Computed values

Calculations on CdCl2-type CoCl2 (R-3m, no. 166) with r2SCAN+rVV10 yield an average volume per atom of 22.3 Å3/atom. As measured, it has a volume of 21.09 Å³/atom (diffraction). Calculations on LiZnAsO3 (P-1) with DFT-r2SCAN yield a formation energy of -1.70 eV/atom. Calculations on Ta2MoRh (Fm-3m) with DFT-PBE yield a modulus of rigidity of 95 GPa and a Young's modulus (Y) of 250 GPa. With DFT-r2SCAN, we obtain for Rb2CuInCl6 (Fm-3m, no. 225) a formation energy of -1.61 eV/atom. Calculations on Hf2TaPt3Sn3 (I-4m2, no. 119) with DFT-PBE yield a net spin moment of 0.00 μ_B/atom. With r2SCAN+D4, we obtain for Li3MoCl6 (R3m, no. 160) a largest atomic magnetic moment of 1.74 μB, a saturation magnetisation μ_0M_s of 0.00 T and a FM stabilisation energy against the most favourable competing order of -145 meV per magnetic atom. Calculations on AgMnF3 (Cmcm, no. 63) (start: HSE06) with G0W0@HSE06 yield a bandgap from single-shot GW on top of HSE06 of 4.52 eV, a smallest same-spin direct gap from G0W0 on top of HSE06 of 4.56 eV, a spin splitting of the conduction band edge (HSE06+G0W0) of 0.00 eV and an energy separation between spin-up and spin-down valence band maxima from one-shot GW on HSE06 of 0.00 eV. With r2SCAN+U, we obtain for Li2CrVO4 (C2/m, no. 12) a frozen-geometry energy gain of ferromagnetic over antiparallel order of -67.9 meV per magnetic atom, a change in ferromagnetic stabilization energy per 1% increase in volume of 4.06 meV per magnetic atom, a ratio of local moment magnitudes in the ferromagnetic state to those in the antiferromagnetic state of 1.03, a (V_↑↑ − V_↑↓)/V_↑↓ of 1.35 %, a fraction of the energy advantage of antiparallel over parallel spins lost on a 1% increase in volume of 6.0 % and a stabilisation energy of antiparallel over parallel spin order on the same fixed structure of 68 meV per magnetic atom. Calculations on Hf2Nb3Co5 (R-3m, no. 166) with DFT-r2SCAN yield an incompressibility of 178 GPa. Calculations on Rb3Pt2Sc3S10 (Cm, no. 8) with DFT-r2SCAN yield a formation energy of -1.47 eV/atom. With DFT-HSE06, we obtain for RbNbO(AsO4)Cl (P4/nmm, no. 129) a calculated band gap of 4.81 eV. Calculations on Na2MgHg3Tl3 (P63/mcm) (no spin) with DFT-r2SCAN yield a ρ of 9.20 g/cc, a cohesive energy Ec of 1.40 eV/atom and a total density of states (TDOS) at EF of 0.355 per eV per atom. Calculations on ZnAsO2F (P1, no. 1) with HSE06+D3 yield a calculated band gap of 4.79 eV. Calculations on HfVF6 (Fm-3m, no. 225) with DFT-HSE06 yield a calculated direct band gap of 4.13 eV and a ρ of 4.20 g/cc. Calculations on NaB3O5 (P2_1/c, no. 14) with r2SCAN+rVV10 yield a net spin moment of 0.00 μ_B/atom. Calculations on SrTaO2N (Imma, no. 74) with DFT-r2SCAN yield a ρ of 7.97 g/cc and a cohesive energy Ec of 6.66 eV/atom.